{"formula": "YTe", "sg": "P63/mmc", "case": "using the ScTe cell parameters", "xc": "SCAN", "remark": "doubtful", "electronic density of states near the Fermi level (within about 0.2 eV) [states/eV per atom]": 0.359}
{"formula": "CoTeI", "sg": "P21/m", "xc": "PBEsol+DMFT", "largest long-lived d-shell local moment in the paramagnetic state [μ_B]": 0.102, "max. instantaneous d moment [μ_B]": 1.349}
{"formula": "TiTaCo4Pt2", "sg": "Pmm2", "xc": "DFT (r2SCAN)", "remark": "doubtful", "theoretical electronic band gap [eV]": 0.00}
{"formula": "NpCl3", "sg": "P63/m", "xc": "DFT-PBEsol", "isotropic shear modulus μ (Hill approximation) [GPa]": 21.56, "Hill Young's modulus EH [GPa]": 54.68, "elastic constant C11 [GPa]": 58.91, "elastic constant C12 [GPa]": 20.48, "elastic constant C13 [GPa]": 33.08, "elastic constant C33 [GPa]": 69.08}
{"formula": "La4Ag2PbGa", "sg": "R-3m", "case": "+1.2% uniaxial strain along [11-20]", "xc": "DFT (r2SCAN)", "mean atomic volume [Å³ per atom]": 28.9}
{"formula": "Pt4GeTe5", "sg": "R-3m", "xc": "DFT (r2SCAN)", "mean atomic volume [Å³ per atom]": 22.0}
{"formula": "FeOI", "sg": "P2/c", "xc": "optB88-vdW", "maximum spin magnetic moment on a single atom [μ_B]": 3.538}
{"formula": "Ge6Si5C3", "sg": "Cm", "case": "at 4 GPa", "xc": "PET-OMAD-S (machine-learned potential)", "mean atomic volume [Å³ per atom]": 15.9}
{"formula": "ZrVW", "sg": "Imma", "case": "+2.4% uniaxial strain along [001]", "xc": "DFT (LDA)", "electronic density of states near the Fermi level (within about 0.2 eV) [states/eV per atom]": 1.212}
{"formula": "VFe3", "sg": "I4/mmm", "xc": "DFT (r2SCAN)", "remark": "doubtful", "total magnetic moment per atom [μ_B/atom]": 1.47}
{"formula": "PtPd2In", "sg": "P4/mmm", "xc": "DFT (r2SCAN)", "elastic constant C13 [GPa]": 161.1, "elastic constant C33 [GPa]": 219.7, "elastic constant C44 [GPa]": 80.40, "Poisson's ratio from the Hill-averaged bulk and shear moduli": 0.366, "longitudinal wave velocity of the polycrystalline aggregate [km s⁻¹]": 4.320, "transverse elastic wave velocity in the polycrystal [km s⁻¹]": 1.984}
{"formula": "Na2MnSnSe4", "sg": "I-4", "case": "+2.4% strain along [001], no Poisson relaxation", "xc": "hybrid DFT (HSE06)", "theoretical electronic band gap [eV]": 2.21}
{"formula": "IrSbP", "sg": "P21/c", "xc": "DFT (r2SCAN)", "theoretical lowest direct bandgap [eV]": 1.145}
{"formula": "Nb4B2SnSe", "sg": "P-6m2", "xc": "DFT-PBEsol", "mean atomic volume [Å³ per atom]": 15.4}
{"formula": "HfTaS2Se2", "sg": "C2/m", "xc": "r²SCAN+rVV10", "remark": "doubtful: it includes the strain energy of another functional's geometry", "enthalpy of formation [eV per atom]": -1.35}
{"formula": "V2Cu5Ni", "sg": "P-4m2", "xc": "DFT-PBEsol", "lattice parameter along the a axis [Å]": 4.038, "cell length c [Å]": 5.714, "ρ_calc [g cm⁻³]": 8.526, "mean nearest-neighbor separation [Å]": 2.452}
{"formula": "Y3NiIn5", "sg": "P-62m", "xc": "DFT-PBEsol", "enthalpy of formation [eV per atom]": -0.55}
{"formula": "SrNiCuSi", "sg": "P63mc", "case": "uniaxially strained by +1.6% along [11-20]", "xc": "MACE-MPA-0 (machine-learned potential)", "mean atomic volume [Å³ per atom]": 19.6}
{"formula": "RbLiH2Br2Cl2", "sg": "P1", "xc": "hybrid DFT (HSE06)", "enthalpy of formation [eV per atom]": -1.17}
{"formula": "PbAg2GeO4", "sg": "I222", "case": "under 16 GPa pressure", "xc": "DFT (r2SCAN)", "directional harmonic mean hole mass ⟨1/mh*⟩⁻¹ [m_e]": 0.817}
{"formula": "C18H10F2N2O4", "sg": "P-1", "case": "under 1 GPa pressure", "xc": "r²SCAN+D3(BJ)", "minimum optical phonon frequency ω_min at the Γ point (imaginary modes negative) [1/cm]": 67.58}
{"formula": "NaCl-type YSe", "case": "uniaxially strained by -0.8% along [001]", "xc": "DFT (r2SCAN)", "mean atomic volume [Å³ per atom]": 23.7, "observed": "unstrained YSe (Fm-3m): volume 23.19 Å³/atom (diffraction)"}
{"formula": "ZrTiAs2Se2", "sg": "C2/c", "xc": "PET-OMAD-S (machine-learned potential)", "transverse elastic wave velocity in the polycrystal [km s⁻¹]": 3.072, "θD from elastic constants [K]": 381.3}
{"formula": "Ce3Pt4Ge2Si2", "sg": "Immm", "case": "at 4.5 GPa", "xc": "DFT-PBEsol", "total magnetic moment per atom [μ_B/atom]": 0.02}